When Pb$_2$NbZrO$_6$ [P4/mmm, no. 123] is calculated with AM05, the density of states at the Fermi level is 0.392 states/eV per atom.

We ran CHGNet 0.3.0 (machine-learned potential) on AuTa [P4/mmm, no. 123] and found that its elastic constant C44 is 42.67 GPa, its Poisson's ratio (Hill average) is 0.441, its longitudinal speed of sound in a polycrystal is 3.460 km/s, its transverse speed of sound in a polycrystal is 1.124 km/s and its elastic Debye temperature is 146.1 K.

We ran r2SCAN+D3(BJ) on beta-HgS [F$\bar{4}$3m, no. 216] and found that its volume is 25.8 Å³/atom. In the lab, it shows a volume of 25.05 Å³/atom (diffraction).

We ran SCAN on PtNi$_3$Si$_4$ [Pm, no. 6] (ε$_{biax}$ = +0.5% in the (001) plane) and found that its density of states within about 0.2 eV of the Fermi level is 0.265 states/eV per atom.

When SiO$_2$ [I4$_1$/amd, no. 141] (ε$_{biax}$ = +4.5% in the (100) plane) is calculated with PBEsol, the lowest optical phonon at the zone centre (negative if imaginary) is 272.4 cm⁻¹ and the mean electronic relative permittivity is 3.338. In the lab, unstrained SiO2 (amorphous) shows an electronic permittivity of 2.25.

When InBiTe [P3m1, no. 156] is calculated with PBE+D3, the calculated band gap is 0.00 eV.

When Al3PAs2 [Imm2] (+2% uniaxial strain along [010], other dimensions held) is calculated with LDA, the hole mass (harmonic mean over directions) is 0.266 m_e, the energy relative to the unstrained cell is 3.849 meV/atom and the uniaxial stress, positive in tension is 2.821 GPa.

When LiOH [R3m, no. 160] is calculated with PBEsol (remark: without LO-TO splitting), the top optical phonon is 3528 cm-1. Measurements on LiOH (P4/nmm) find a highest zone-centre phonon of 3678 cm⁻¹ (powder, infrared absorption).